compound  space group  method  energy of formation [eV/atom]  measured
Nb2VN5  Cmcm, no. 63  DFT-r2SCAN  -0.88  -
MgTi2Tl  P4/mmm, no. 123  DFT-r2SCAN  -0.04  -
Si(CN)Br3  R3m, no. 160  r2SCAN+D4  -0.35  -
MgNiRh2B  P2/m, no. 10  DFT-r2SCAN  -0.44  -
FeThI5Br  P1  r2SCAN+U  -1.12  -
AgTiCl6  P-1, no. 2  r2SCAN+U+rVV10  -1.24  -
LaY2H4  R-3m, no. 166  DFT-r2SCAN  -0.66  -
NaTaO3  R-3, no. 148  DFT-r2SCAN  -2.88  NaTaO3 (orthorhombic perovskite, Pnma): formation enthalpy = -1378 kJ/mol (powder, 298 K, oxide melt solution calorimetry with thermochemical cycle)
ZnAsO2Cl  P21, no. 4  HSE06+D3  -1.27  -
Cu2FeSiS4  Pmn21  DFT-r2SCAN  -0.57  -
FeO(OH)·H2O  Cm, no. 8  r2SCAN+U+rVV10  -1.21  Fe(OH)3 (phase not stated): formation enthalpy = -823 kJ/mol (298.15 K)
MgAs2Br2  P-3m1, no. 164  r2SCAN+rVV10  -1.00  -
Li2CdSiS4  I-4, no. 82  DFT-HSE06  -1.09  -
chalcopyrite CuBSe2  -  DFT-r2SCAN  -0.19  -
NaIr3O4  Pm-3n, no. 223  DFT-PBE  -0.65  -
LiCaAs  Pnma  DFT-PBE  -1.07  -